Calculated properties

| compound | space group | method | result | experiment |
|---|---|---|---|---|
| BiGaTeO6 | P312 | r2SCAN | calculated minimum direct band gap 3.00 eV; calculated E_g (with SOC) 2.31 eV | band gap 3.49 eV (298 K, UV-vis diffuse reflectance) |
| C8H14Cl4CuN4S2 | P-1 | r2SCAN+rVV10 | mean net atomic charge of Cu from Bader analysis 0.96 e; mean net atomic charge of C from Bader analysis 0.32 e; mean net atomic charge of N from Bader analysis -1.33 e; mean net atomic charge of H from Bader analysis 0.26 e; mean net atomic charge of S from Bader analysis 0.35 e; mean net atomic charge of Cl from Bader analysis -0.64 e | - |